{"formula": "carlinite (Tl₂S)", "xc": "revTPSS", "volume [Å3/atom]": 29, "experiment": "volume 28.71 Å³/atom (diffraction)"}
{"formula": "intermetallic YAu₃", "sg": "Pmmn", "xc": "PET-OMat (a learned potential that was trained on PBE), at its own relaxed structure and not DFT's", "volume [Å3/atom]": 20}